DFT results

Cu2ZnSi2 (C2/m, no. 12), -2% (001) biaxial strain by r2SCAN-L => density of states within about 0.2 eV of the Fermi energy 0.275 states/eV per atom
IrCo4Ni3 (P3m1, no. 156) by r²SCAN => enthalpy of formation 0.0 eV/atom
La2Y3LuO9 (P3m1), -0.8% biaxial strain in the (10-10) plane by HSE => calculated bandgap energy 5.5 eV
Zr6O3N (R3, no. 146) by r²SCAN => volume 14 Å3/atom
cubic SrVO3 (Pm-3m), +0.5% uniaxial strain along [110] by GGA-PBEsol => ρ 5.562 g/cm^3, mean NN distance 2.066 Å, shortest O–X distance (X in the first shell) 1.905 Å, longest O bond length in the first coordination shell 1.912 Å, mean ε_trans -0.132 %
CrP (Cmcm, no. 63) by GGA-PBEsol => volume 11 Å3/atom [experiment: CrP (Pnma): volume = 12.47 Å³/atom (diffraction)]
ZrMoVN3 (Imm2, no. 44) by PET-OMat-S (machine-learned potential) => enthalpy of formation -0.8 eV/atom
NbCu2Al (P63/mmc) by r²SCAN => volume 14 Å3/atom